First-principles data

Within LDA, Ge7C [Amm2] (+0.8% (001) biaxial strain) is found to have an average volume per atom of 19 A^3/atom.
ReRh2 [Immm] was studied in r2SCAN, where its average volume per atom equals 14 A^3/atom.
La4Hg3Ga [R-3m] was studied in optB88-vdW, where its average volume per atom equals 29 A^3/atom.
Within SOGGA, Nb2VMo [C2] is found to have an average volume per atom of 16 A^3/atom.
MgLa2GeO6 [R-3] ([11-20] axis strained uniaxially by +1%) was studied in LDA, where its average volume per atom equals 11 A^3/atom.
B2 CoFe was studied in TM, where its average volume per atom equals 11 A^3/atom. Experimentally, it has a volume of 11.66 Å³/atom (diffraction).
Within PBEsol, Ca2Rh3As [R-3m] is found to have an average volume per atom of 17 A^3/atom.
Cd2Al [Cmmm] was studied in SG4, where its average volume per atom equals 20 A^3/atom.
Within HISS, ordered Ga2.5Al0.5N2Sb [P3m1] is found to have an average volume per atom of 16 A^3/atom.
Within r2SCAN, Pb5STe4 [R-3m] is found to have an average volume per atom of 33 A^3/atom.
Within PBEsol, rhombohedral LaFeO3 [R-3c] (P = 2.5 GPa) (remark: doubtful) is found to have an average volume per atom of 11 A^3/atom. Experiment gives LaFeO3 (Pnma) at ambient pressure a volume of 12.14 Å³/atom (275 K, diffraction).
Within PBEsol, Ca3NF3 [Pm-3m] is found to have an average volume per atom of 15 A^3/atom.
Within SevenNet-l3i5 (machine-learned potential), Zr2Fe2Al [Immm] is found to have an average volume per atom of 16 A^3/atom.
MoV2C2 [R-3m] was studied in r²SCAN+rVV10+SOC, where its average volume per atom equals 11 A^3/atom.
HfS [F-43m] was studied in LDA, where its average volume per atom equals 22 A^3/atom.
Within rVV10, SnMoS3Te [P3m1] is found to have an average volume per atom of 24 A^3/atom.